Crystal & Symmetry & System & measured & Functional & Remark & Result \\
\hline
xenotime yttrium phosphate & - & - & - & DFT (PBEsol) & - & GH 63.90 GPa; aggregate Young's modulus Y (VRH) 167.4 GPa; C11 271.1 GPa; C12 31.24 GPa; C13 97.66 GPa; C33 364.2 GPa \\
NaCl-type strontium oxide & - & - & shear modulus = 59 GPa (cubic, 293 K, polycrystal average from single-crystal data), Young's modulus = 143 GPa (cubic, 293 K, polycrystal average from single-crystal data), C11 = 160.1 GPa (cubic, single crystal, 300 K), C12 = 43.5 GPa (cubic, single crystal, 300 K), C44 = 56 GPa (single crystal, single-crystal ultrasonics) & DFT-LDA & - & GH 64.16 GPa; aggregate Young's modulus Y (VRH) 159.9 GPa; C11 209.9 GPa; C12 52.26 GPa; C44 55.90 GPa \\
CuLaO2 & C2/m & - & - & DFT (PBEsol) & - & GH 27.05 GPa; aggregate Young's modulus Y (VRH) 74.99 GPa; frequency of the highest optical mode at Γ in the computed cell 648.6 cm^-1; Poisson's ratio νH in the Hill approximation 0.386; isotropic aggregate VP 5.152 km/s; polycrystalline transverse sound velocity 2.217 km/s \\
InAl2P2As & P3m1 & - & - & GFN1-xTB (tight binding) & - & GH 26.32 GPa; aggregate Young's modulus Y (VRH) 69.66 GPa; C11 104.7 GPa; C12 45.95 GPa; C13 41.65 GPa; C33 123.8 GPa \\
cubic ruthenium diselenide & - & at 1.5 GPa & - & PET-OMAD-S (machine-learned potential) & - & GH 103.5 GPa; aggregate Young's modulus Y (VRH) 253.4 GPa; C11 327.4 GPa; C12 65.76 GPa; C44 88.43 GPa; Poisson's ratio νH in the Hill approximation 0.224 \\
BeZrSi & P63/mmc & - & - & DFT (PBEsol) & - & GH 122.6 GPa; aggregate Young's modulus Y (VRH) 287.6 GPa; C11 314.9 GPa; C12 68.54 GPa; C13 80.97 GPa; C33 237.0 GPa \\
ordered LiI0.75Br0.25 & Pm-3m & - & - & PET-OMAD-S (machine-learned potential) & - & GH 15.48 GPa; aggregate Young's modulus Y (VRH) 37.89 GPa; frequency of the highest optical mode at Γ in the computed cell 220.4 cm^-1; Poisson's ratio νH in the Hill approximation 0.224; isotropic aggregate VP 3.232 km/s; polycrystalline transverse sound velocity 1.928 km/s \\
CaMgS2 & P4/mmm & - & - & PET-OMAD-S (machine-learned potential) & - & GH 44.18 GPa; aggregate Young's modulus Y (VRH) 108.6 GPa; frequency of the highest optical mode at Γ in the computed cell 317.2 cm^-1; alloy formation enthalpy from the Fm-3m parent compounds CaS and MgS 66.28 meV/atom; Poisson's ratio νH in the Hill approximation 0.229; isotropic aggregate VP 6.875 km/s \\
ordered Si0.5Ge0.5 & Pmma & - & - & DFT (PBEsol) & - & GH 56.06 GPa; aggregate Young's modulus Y (VRH) 136.7 GPa; Poisson's ratio νH in the Hill approximation 0.220; HV (empirical estimate) 8.466 GPa; isotropic aggregate VP 6.300 km/s \\
ordered In0.5Al0.5Sb & P-4m2 & - & - & PET-OMAD-S (machine-learned potential) & - & GH 24.06 GPa; aggregate Young's modulus Y (VRH) 61.53 GPa; C11 84.74 GPa; C12 18.78 GPa; C13 35.88 GPa; C33 66.95 GPa \\
L10 PdAu & P4/mmm & - & - & PET-OMAD-S (machine-learned potential) & - & GH 36.52 GPa; aggregate Young's modulus Y (VRH) 102.5 GPa; frequency of the highest optical mode at Γ in the computed cell 195.1 cm^-1; ΔE_mix vs. Fm-3m Pd and Fm-3m Au -85.65 meV/atom; Poisson's ratio νH in the Hill approximation 0.404; isotropic aggregate VP 3.751 km/s \\
BaGaSnH & P3m1 & - & - & DFT (PBEsol) & - & GH 32.31 GPa; aggregate Young's modulus Y (VRH) 77.12 GPa; C11 109.4 GPa; C12 23.05 GPa; C13 22.26 GPa \\
TiMoN2 & Imm2 & -0.8% isotropic strain within the (001) plane & - & DFT (PBEsol) & - & GH 261.9 GPa; aggregate Young's modulus Y (VRH) 632.5 GPa; E_strain 3.451 meV/atom; average in-plane stress (σxx + σyy)/2 (tensile > 0) -6.818 GPa; Poisson's ratio νH in the Hill approximation 0.207; isotropic aggregate VP 9.703 km/s \\
B2 TaMo & - & in the WMo lattice & - & EAM (force field) & - & GH 95.66 GPa; aggregate Young's modulus Y (VRH) 256.0 GPa; C11 359.3 GPa; C12 215.2 GPa; C44 115.6 GPa; Poisson's ratio νH in the Hill approximation 0.338 \\
B2 ScAg & Pm-3m & - & - & DFT-LDA & doubtful & GH 34.49 GPa; aggregate Young's modulus Y (VRH) 93.05 GPa; Poisson's ratio νH in the Hill approximation 0.349; isotropic aggregate VP 4.668 km/s; polycrystalline transverse sound velocity 2.248 km/s; θD^el 284.0 K \\
ScInN2 & P4/mmm & 1 + 1 superlattice & - & DFT (r2SCAN) & - & GH 126.5 GPa; aggregate Young's modulus Y (VRH) 312.8 GPa; Poisson's ratio νH in the Hill approximation 0.237; isotropic aggregate VP 7.550 km/s; polycrystalline transverse sound velocity 4.435 km/s; θD^el 637.1 K \\
wurtzite aluminum nitride & - & uniaxially strained by +2.4% along [1-100] & unstrained AlN (P63mc): shear modulus = 131 GPa (ceramic, average over several tests, plate impact tests), Poisson's ratio = 0.25 (ceramic, 298 K); unstrained AlN (hexagonal, P63mc): Young's modulus = 350 GPa (ceramic, approximate) & DFT (PBEsol) & - & GH 117.6 GPa; aggregate Young's modulus Y (VRH) 292.9 GPa; E_strain 5.847 meV/atom; uniaxial stress (tension positive) 7.556 GPa; Poisson's ratio νH in the Hill approximation 0.245 \\
Al3N2P & P3m1 & - & - & PET-OMAD-S (machine-learned potential) & - & GH 69.54 GPa; aggregate Young's modulus Y (VRH) 178.1 GPa; C11 222.7 GPa; C12 86.59 GPa; C13 73.23 GPa; C33 317.4 GPa \\
PbCdSe2 & R-3m & - & - & PET-OMat-S (machine-learned potential) & - & GH 21.67 GPa; aggregate Young's modulus Y (VRH) 57.25 GPa; C11 80.77 GPa; C12 42.04 GPa; C13 38.08 GPa; C33 82.02 GPa \\
TiMoC & P3m1 & - & - & DFT (r2SCAN) & doubtful: the cell is unstable against strain in DFT & GH 54.07 GPa; aggregate Young's modulus Y (VRH) 150.5 GPa; C11 420.1 GPa; C12 165.4 GPa; C13 118.8 GPa; C33 439.7 GPa \\
ordered Sc0.5Ga0.5N & P3m1 & +1% isotropic strain within the (0001) plane & - & DFT (PBEsol) & - & GH 57.20 GPa; aggregate Young's modulus Y (VRH) 152.1 GPa; C11 251.5 GPa; C12 117.3 GPa; C13 117.1 GPa \\
Nb2As3P & Cm & - & - & DFT (PBEsol) & - & GH 100.3 GPa; aggregate Young's modulus Y (VRH) 245.0 GPa; frequency of the highest optical mode at Γ in the computed cell 364.8 cm^-1; alloy formation enthalpy from the C2/m parent compounds NbAs2 and NbP2 7.173 meV/atom; Poisson's ratio νH in the Hill approximation 0.222; isotropic aggregate VP 6.269 km/s \\
HgZn2Te3 & I-4m2 & - & - & Stillinger-Weber (force field) & - & GH 17.69 GPa; aggregate Young's modulus Y (VRH) 47.31 GPa; C11 77.22 GPa; C12 31.35 GPa; C13 37.99 GPa; C33 66.25 GPa \\
ordered AlAs0.5Sb0.5 & P-4m2 & -2% isotropic strain within the (001) plane & - & DFT (PBEsol) & - & GH 33.44 GPa; aggregate Young's modulus Y (VRH) 86.08 GPa; C11 121.8 GPa; C12 28.91 GPa; C13 49.88 GPa \\
NbMo2 & I4/mmm & - & - & PET-MAD-S 1.6 (machine-learned potential) & - & GH 77.83 GPa; aggregate Young's modulus Y (VRH) 202.1 GPa; C11 304.6 GPa; C12 98.99 GPa; C13 100.7 GPa; C33 293.4 GPa \\
alpha-Zr & P63/mmc & - & shear modulus = 34.34 GPa, Young's modulus = 95 GPa (293 K), C11 = 143.5 GPa (alpha, hcp, single crystal, 292.85 K, adiabatic), C12 = 74 GPa (experimental value quoted from Landolt-Börnstein), C13 = 67 GPa (experimental value quoted from Landolt-Börnstein), C33 = 164.8 GPa (hcp, single crystal, 298 K) & PET-OMAD-S (machine-learned potential) & - & GH 28.73 GPa; aggregate Young's modulus Y (VRH) 77.69 GPa; C11 122.0 GPa; C12 66.41 GPa; C13 64.93 GPa; C33 155.7 GPa \\
rhombohedral aluminum carbide & R-3m & +1% isotropic strain within the (0001) plane & - & DFT (PBEsol) & - & GH 111.0 GPa; aggregate Young's modulus Y (VRH) 268.8 GPa; C11 307.0 GPa; C12 105.7 GPa; C13 50.87 GPa \\
rhombohedral sodium azide & - & - & - & SevenNet-l3i5 (machine-learned potential) & - & GH 8.04 GPa; aggregate Young's modulus Y (VRH) 21.87 GPa; C11 32.22 GPa; C12 12.03 GPa; C13 20.24 GPa; C33 100.9 GPa \\
diamond cubic silicon & Fd-3m & - & shear modulus = 66.6 GPa (isotropic aggregate from single-crystal data), Young's modulus = 160 GPa (298 K), C11 = 166 GPa (cubic, single crystal, 298 K), C12 = 64 GPa (cubic, single crystal, 298 K, adiabatic), C44 = 79.5 GPa (cubic, single crystal, 298 K, picosecond acoustics) & DFT (PBE) & - & GH 62.66 GPa; aggregate Young's modulus Y (VRH) 152.2 GPa; C11 153.1 GPa; C12 56.82 GPa; C44 74.74 GPa; frequency of the highest optical mode at Γ in the computed cell 502.5 cm^-1 \\
SrMg2Sb2 & C2/m & - & - & DFT (PBEsol) & - & GH 26.97 GPa; aggregate Young's modulus Y (VRH) 66.31 GPa; frequency of the highest optical mode at Γ in the computed cell 273.1 cm^-1; Poisson's ratio νH in the Hill approximation 0.229; isotropic aggregate VP 4.252 km/s; polycrystalline transverse sound velocity 2.520 km/s \\
zinc-blende AlP & F-43m & - & - & DFT (PBEsol) & - & GH 45.84 GPa; aggregate Young's modulus Y (VRH) 117.0 GPa; C11 128.1 GPa; C12 66.43 GPa; C44 59.77 GPa; frequency of the highest optical mode at Γ in the computed cell 434.0 cm^-1 \\
SrGaGeH & P3m1 & +3% isotropic strain within the (0001) plane & - & DFT (PBEsol) & - & GH 38.00 GPa; aggregate Young's modulus Y (VRH) 87.32 GPa; C11 112.7 GPa; C12 19.27 GPa; C13 17.45 GPa; C33 57.61 GPa \\